crystal  symmetry  functional  result  measured
CsRhSe2  R3m, No. 160  GW (G0W0@r2SCAN)  theoretical band gap Eg 1.55 eV  -
TaB2  Pmmn  GGA-PBEsol  incompressibility 261 GPa  TaB2 (AlB2-type hexagonal, P6/mmm): bulk modulus = 336.3 GPa (powder, equation of state from high-pressure X-ray diffraction)
SrYSn4  I-4m2, No. 119  r2SCAN+SOC  volume 30.6 Å^3/atom  -
Sc2S  I4/mmm, No. 139  GGA-PBEsol  softest optical mode frequency at q = 0 (negative if unstable) 132.7 1/cm  -